Q: What does r2SCAN meta-GGA give for YMg<sub>3</sub>Pt in P2<sub>1</sub>/m?
A: The V<sub>zz</sub>(Y) is 6.91 ×10²¹ V/m² and the Y quadrupolar asymmetry parameter η<sub>Q</sub> is 0.30.

Task: estimate the r2SCAN meta-GGA result for BaCoAs<sub>2</sub> in Fmm2.
Answer: largest sphere-integrated spin magnetisation 1.22 μ_B and total energy of the lowest non-AM ordering minus that of the lowest AM ordering -84 meV per magnetic atom

Task: estimate the r2SCAN meta-GGA result for Ca<sub>7</sub>GeN<sub>6</sub> in Pbcn.
Answer: electron m* (∥ b) 0.35 m_0, electron effective mass m<sub>e</sub>* along the c direction 0.39 m_0 and a-axis electron effective mass 0.41 m_0

Task: estimate the r2SCAN shifted to the HSE06 gap result for TlPuO(AsO<sub>4</sub>) in C2/c.
Answer: refractive index extrapolated to infinite wavelength 1.99, ε<sub>∞</sub> 3.94, n(589 nm) 2.06, static electronic birefringence 0.248, 589 nm birefringence 0.337 and Abbe coefficient 15

Q: What does r2SCAN meta-GGA give for Nb₂FeRuAs₂ in Pm, #6?
A: The shear modulus is 86.3 GPa, the modulus of elasticity in tension is 226 GPa, the Poisson's ratio ν is 0.31, the theoretical density is 8.36 g cm⁻³, the B is 199 GPa and the universal anisotropy factor A<sub>U</sub> is 0.02.

Q: What does r2SCAN meta-GGA give for Rh2IrO6 in Pnnm?
A: The DOS at the Fermi level (SOC included) is 0.51 per eV per atom and the binding energy per atom relative to free atoms (SOC included) is 4.67 eV/atom.

Task: estimate the r2SCAN+rVV10 result for CdIn<sub>6</sub>Cl<sub>8</sub> in R-3.
Answer: normalized first moment of the occupied Cl 3p projected density of states about the VBM -2.82 eV

Task: estimate the r2SCAN+rVV10 result for Sb<sub>2</sub>Te in Cmcm.
Answer: interband ε<sub>2</sub> at 0.5 eV 200, interband ε<sub>2</sub> at 0.75 eV 101, interband ε<sub>2</sub> at 1 eV 72, interband ε<sub>2</sub> at 1.25 eV 38, interband ε<sub>2</sub> at 1.5 eV 24 and interband ε<sub>2</sub> at 2 eV 11

Task: estimate the r2SCAN meta-GGA result for PbV<sub>2</sub>O<sub>6</sub> in Pnma.
Answer: energy above hull (E<sub>hull</sub>) 11 meV/atom, E<sub>coh</sub> 5.54 eV/atom, theoretical density 5.89 g cm⁻³ and E<sub>form</sub> (SOC) -2.253 eV/atom
Experiment gives it a density of 5.88 g/cm³ and a formation enthalpy of -1842 kJ/mol (room-temperature solution calorimetry).

Task: estimate the r2SCAN meta-GGA result for SrY<sub>2</sub>S<sub>4</sub> in I-42d.
Answer: in-plane electron effective mass m*<sub>ab</sub> 1.6 m_0 and electron effective mass m<sub>e</sub>* along the c direction 0.85 m_0

Q: What does r2SCAN meta-GGA give for MgHg<sub>2</sub> in I4/mmm?
A: The width of the hyperbolic region is 0.00 eV and the mean imaginary dielectric constant ε₂ due to interband transitions at wavelengths of 800 to 2500 nm is 47.

Task: estimate the r2SCAN+rVV10 result for CrTe2 in Cmce.
Answer: interband ε<sub>2</sub> at 3 eV 9.1 and interband ε<sub>2</sub> at 5 eV 6.0

Q: What does r2SCAN+rVV10 give for Cs<sub>2</sub>LiAlAs<sub>2</sub> in Ibam?
A: The splitting of the top two valence bands is 0.25 eV.

Q: What does r2SCAN meta-GGA give for SrNiPdAs<sub>2</sub> in P4/nmm?
A: The mean Bader effective charge Q<sub>B</sub> of Sr is 1.41 e, the mean Bader effective charge Q<sub>B</sub> of Ni is -0.02 e, the mean Bader effective charge Q<sub>B</sub> of Pd is -0.46 e and the mean Bader effective charge Q<sub>B</sub> of As is -0.46 e.

Q: What does HSE06 hybrid DFT give for Sr<sub>3</sub>Ag<sub>2</sub>As<sub>4</sub> in C2/m?
A: The theoretical VBM–CBM gap is 0.00 eV.

Q: What does r2SCAN+rVV10 give for La<sub>4</sub>SiSb<sub>2</sub> in I-42d?
A: The net spin moment is 0.16 Bohr magnetons per atom.

Task: estimate the r2SCAN meta-GGA result for RaSc<sub>2</sub>F<sub>8</sub> in C2.
Answer: theoretical direct gap E<sub>g</sub>^dir 7.11 eV and theoretical band gap in the presence of spin-orbit coupling 7.09 eV

Q: What does r2SCAN meta-GGA give for Rh<sub>3</sub>Zn<sub>2</sub>Si in Cmmm?
A: The unscreened Drude plasma frequency ħω_p is 5.02 eV, the smallest principal value of unscreened ħω_p is 4.89 eV, the energy of the lowest-lying plasmon is 19.67 eV, the total solar absorptance of an opaque surface is 46 %, the visible light transmission (VLT) through a 10 nm film is 25 % and the width of the hyperbolic region is 0.00 eV.

Q: What does r2SCAN meta-GGA give for BaPtIn<sub>2</sub>Ge in I4mm?
A: The interband ε<sub>2</sub> at 3 eV is 10 and the interband ε<sub>2</sub> at 5 eV is 6.5.

Task: estimate the r2SCAN meta-GGA result for La2Au4Zn5 in Fmmm.
Answer: enthalpy of formation -0.57 eV/atom

Task: estimate the r2SCAN meta-GGA result for Ho<sub>3</sub>CuSiS<sub>7</sub> in P6<sub>3</sub>.
Answer: m<sub>h</sub>* (ab plane) 1.0 m_0 and c-axis hole effective mass 4.0 m_0

Task: estimate the r2SCAN+U result for Bi2MoSbO8 in Cmmm.
Answer: shear modulus 59.2 GPa, modulus of elasticity in tension 158 GPa, Poisson's ratio ν 0.33, theoretical density 7.50 g cm⁻³, B 153 GPa and universal anisotropy factor A<sub>U</sub> 4.4

Q: What does r2SCAN meta-GGA give for Y4ScMg in P4/mmm?
A: The Sc magnetic moment is -0.74 μ_B.

Task: estimate the r2SCAN meta-GGA result for Mg<sub>3</sub>Ni<sub>7</sub>As<sub>4</sub> in C2/m (remark: metallic, and in good metals electrons carry most of the heat).
Answer: K/G 3.03, v<sub>l</sub> 5.28 km s⁻¹, transverse sound velocity 2.53 km s⁻¹, average sound speed v<sub>avg</sub> 2.84 km s⁻¹, Debye temperature T<sub>D</sub> 353 K and κ<sub>ph</sub>,min 1.0 W m-1 K-1

Q: What does r2SCAN meta-GGA give for KSrF<sub>4</sub> in I4<sub>1</sub>/amd?
A: The first-neighbor distance r(Sr–F) is 2.50 Å and the first-neighbor distance r(K–F) is 2.68 Å.

Task: estimate the r2SCAN+U result for CaCo<sub>2</sub>O<sub>4</sub> in I4<sub>1</sub>/a.
Answer: mean atoms-in-molecules (AIM) basin volume for Ca 11.2 Å³, mean atoms-in-molecules (AIM) basin volume for Co 8.9 Å³ and mean atoms-in-molecules (AIM) basin volume for O 12.1 Å³

Q: What does r2SCAN meta-GGA give for Pt2CoAl in I4/mmm?
A: The shear modulus is 96.4 GPa, the modulus of elasticity in tension is 252 GPa, the Poisson's ratio ν is 0.31, the theoretical density is 14.3 g cm⁻³, the B is 216 GPa and the universal anisotropy factor A<sub>U</sub> is 0.42.

Q: What does r2SCAN+U+rVV10 give for Mn<sub>5</sub>VO<sub>12</sub> in C2/m?
A: The CBM effective mass is 2.90 m_0.

Q: What does r2SCAN meta-GGA give for Pd2CuAl in P4/mmm?
A: The incompressibility is 176 GPa.

Task: estimate the r2SCAN meta-GGA result for Ca<sub>2</sub>CoAuN in P4/mmm.
Answer: normalized volume derivative of the magnetic moment, (V/M)(dM/dV) 1.02 and B 79.2 GPa

Task: estimate the r2SCAN meta-GGA result for BiAm<sub>3</sub>O<sub>3</sub> in C2/m.
Answer: (ρλ)_max (worst transport axis) 112 ×10⁻¹⁶ Ω m² and charge-current spin polarization P<sub>j</sub> -57 %

Q: What does r2SCAN meta-GGA give for La3Pd2Pt in Cmmm?
A: The first-neighbor distance r(La–Pt) is 3.06 Å and the first-neighbor distance r(La–Pd) is 3.11 Å.